zinc blende ZnO ((110) biaxial strain, ε = -1.5%) was studied in WC, where its lowest zone-center optical phonon frequency (negative if imaginary) equals 390.8 1/cm.
Within PBE, orthorhombic ordered InP$_{0.4}$As$_{0.6}$ [Imm2] ((010) biaxial strain, ε = +1%) is found to have a unit-cell parameter a of 4.354 Å, a lattice parameter b of 21.42 Å, a cell length c of 6.149 Å, a theoretical density of 4.985 g/cm3, an average nearest-neighbor distance of 2.627 Å and a distance from indium to the closest atom in its first coordination shell of 2.595 Å.
rhombohedral gold indium oxide AuInO$_2$ [R$\bar{3}$m] was studied in MACE-MPA-0 (machine-learned potential), where its compression modulus equals 108 GPa.
LaBC [I4mm] was studied in PBEsol, where its V/N equals 18 A^3/atom.
Within r2SCAN, PbMg2SeTe2 [Imm2] is found to have a V/N of 35 A^3/atom.
rhombohedral AuAsO$_2$ [R$\bar{3}$m] was studied in PBEsol, where its theoretical density equals 8.867 g/cm3, its average nearest-neighbor distance equals 2.073 Å, its unit-cell parameter a equals 3.235 Å, its cell length c equals 18.84 Å and its average distance from the As site to its 6 nearest neighbors equals 2.167 Å.
tetragonal lutetium scandium aluminum oxide LuScAl$_2$O$_6$ [I$\bar{4}$2m] was studied in r2SCAN, where its V/N equals 10 A^3/atom.
Within LDA, hexagonal palladium cobalt platinum germanide PdCo$_2$PtGe$_2$ [P$\bar{6}$m2] is found to have a magnetization M of 0.3 μB per atom.
Within Stillinger-Weber (force field), trigonal cadmium zinc sulfide CdZn$_5$S$_6$ [P3m1] ((0001) biaxial strain, ε = +3%) is found to have a V/N of 21 A^3/atom.
CoGe2 [Cmce] was studied in r2SCAN, where its V/N equals 14 A^3/atom.
Within RPBE, tetragonal NiCu$_2$Zn intermetallic [P4/mmm] ((001) biaxial strain, ε = +1%) is found to have a V/N of 13 A^3/atom. Experiment gives unstrained NiCu2Zn (P4/mmm) a volume of 12.01 Å³/atom (diffraction).
beta-ZnP$_2$O$_6$ (under uniaxial strain of +2% in the [100] direction) was studied in PBEsol, where its calculated electronic band gap equals 4.8 eV.
monoclinic Ga$_2$CdZn$_2$GeO$_8$ [Cm] was studied in HSE06@PBE, where its calculated direct band gap equals 2.309 eV.
Within LDA, Ge2S3Se [P3m1] is found to have an electronic density of states near the Fermi level (within about 0.4 eV) of 0.178 states/eV per atom.
Within r2SCAN, orthorhombic molybdenum chromium oxide MoCrO$_6$ [Amm2] ((001) biaxial strain, ε = -0.75%) is found to have a unit-cell parameter a of 6.794 Å, a lattice parameter b of 5.745 Å, a cell length c of 5.778 Å, a theoretical density of 3.592 g/cm3, an average nearest-neighbor distance of 1.684 Å and a distance from chromium to the closest atom in its first coordination shell of 1.591 Å.
tetragonal tin phosphide Sn$_2$P [I4$_1$/amd] ((001) biaxial strain, ε = +0.75%) was studied in PBEsol, where its V/N equals 23 A^3/atom.
Within PBEsol, NaCl-type BiHo is found to have a V/N of 31 A^3/atom. Measurements on BiHo (Fm-3m) find a volume of 30.20 Å³/atom (diffraction).
Within PBE, orthorhombic Ba$_2$SeI$_2$ [Ibam] (remark: doubtful) is found to have a hole effective mass m$_h$* harmonically averaged over directions of 2.010 m0.
perovskite-type NbRbO$_3$ [Amm2] (-4.5% equibiaxial strain in (001), other strain components zero) was studied in PET-OMat-S (machine-learned potential), where its energy relative to the unstrained structure equals 55.88 meV/atom and its mean biaxial stress (tension positive) equals -15.15 GPa.
orthorhombic ordered Si$_{0.5}$Ge$_{0.5}$ [Pmm2] ((001) biaxial strain, ε = +2.4%) was studied in GFN1-xTB (tight binding), where its lowest zone-center optical phonon frequency (negative if imaginary) equals 78.99 1/cm.
Within SCAN, tetragonal Mn$_2$ReCSn [P4/mmm] (+1% equibiaxial strain in (001), other strain components zero) is found to have an electronic density of states near the Fermi level (within about 0.2 eV) of 0.595 states/eV per atom, a spin polarisation near the Fermi level of -66.61 % and a largest local magnetic moment (spin contribution) of 2.877 Bohr magnetons.
Within LDA, SiC [R-3m] is found to have a V/N of 11 A^3/atom. As measured, SiC (R3m) has a volume of 10.35 Å³/atom (diffraction).
Within PBE, orthorhombic ScCrMn intermetallic [Amm2] is found to have a V/N of 14 A^3/atom.
Within HSE06, orthorhombic ordered Sc$_{0.6}$Al$_{0.2}$Ga$_{0.2}$N [Imm2] ((010) biaxial strain, ε = +1.5%) is found to have a calculated direct band gap of 2.194 eV.